When Nb₂WSi₃C₆ (space group P3m1, No. 156) (+4.5% shear strain between [11-20] and [0001]) is calculated with GGA-PBEsol, the DOS within ~0.4 eV of E_F is 0.384 states/eV per atom, the energy relative to the unstrained structure is 3.630 meV/atom and the tangential stress is 2.073 GPa.
When α-cristobalite SiO2 (space group P41212) is calculated with GGA-PBEsol, the atomic volume is 14.9 Å³ per atom. In experiments on it, the volume is 14.11 Å³/atom (10 K, diffraction).
When ordered Al₀.₂₅Ga₀.₇₅As₀.₂₅Sb₀.₇₅ (space group P3m1, No. 156) is calculated with PET-OMat-S (machine-learned potential), the lowest zone-center optical phonon frequency (negative if imaginary) is 36.12 cm-1.
We ran rev-vdW-DF2 on ordered Sn₀.₅Ge₀.₅O (space group Pc, No. 7) (+1% biaxial strain in the (010) plane, other dimensions held) and found that its optical transition energy (median) is 4.681 eV, its energy relative to the unstrained structure is 0.270 meV/atom and its mean biaxial stress (tension positive) is 0.508 GPa.
When Y3TaO7 (space group Cmcm) is calculated with r2SCANh, the computed min. direct gap is 4.962 eV.
When Rb2LaReN4 (space group I-4) (on the lattice of K2LaReN4) is calculated with TM, the m_e* is 0.69 mₑ.
When Ba₂Pd₂Al (space group Fdd2, No. 43) is calculated with rev-vdW-DF2, the E_f is -0.60 eV per atom.
When alpha-Ga2O3 (space group R-3c) (+6.75% shear strain between [11-20] and [1-100]) is calculated with PET-OMat-S (machine-learned potential), the energy relative to the unstrained structure is 13.82 meV/atom and the tangential stress is 6.513 GPa.
We ran LDA on Ba₂Pd₂TeSeO₁₂ (space group C2, No. 5) and found that its m_e* is 1.56 mₑ.
When Sc₃BiN₂ (space group P6₃/mmc, No. 194) is calculated with GGA-PBEsol, the E_f is -1.57 eV per atom.
We ran r²SCAN on half-Heusler VCoSb (spins tetrahedral) and found that its largest atomic spin magnetic moment is 1.501 Bohr magnetons and its ΔE vs. the state converged from a ferromagnetic initial guess is 39.41 meV per V atom.
When CsBrF₂ (space group R3̄m, No. 166) is calculated with vdW-DF-cx, the E_f is -2.05 eV per atom.